Simulation summary

[HSE06] AuPd₃Ni₃La₂ [Cm]: atomic volume = 17.4 Å^3/atom
[r2SCAN+rVV10] NiRu₄Y₅ [P4/mmm]: atomic volume = 19.2 Å^3/atom
[Stillinger-Weber (force field)] Hg₂CdS₃ [Imm2]: atomic volume = 25.0 Å^3/atom
[r2SCAN] Ga₄Cd₃PtSr₂ [P4̄m2]: atomic volume = 22.8 Å^3/atom
[PBEsol] MnRhTe [F-43m]: atomic volume = 18.5 Å^3/atom
[r2SCAN] NdTeCl [P4/nmm]: atomic volume = 27.4 Å^3/atom
[r2SCAN] zinc-blende CuCl [F-43m]: atomic volume = 19.2 Å^3/atom; vs experiment: volume 19.90 Å³/atom (diffraction)
[PBEsol] TiNi5Cu2 [I4/mmm]: atomic volume = 11.0 Å^3/atom
[PET-OMAD-S (machine-learned potential)] Cu2TeS [P21]: atomic volume = 19.8 Å^3/atom
[r2SCAN] AuPd₂Sr₂Ba₂ [R3m]: atomic volume = 32.3 Å^3/atom
[PBEsol] Hf₄N₅ [I4/m]: atomic volume = 12.3 Å^3/atom
[SevenNet-l3i5 (machine-learned potential)] RuCr₃Mn₄ [Pmmm]: atomic volume = 12.0 Å^3/atom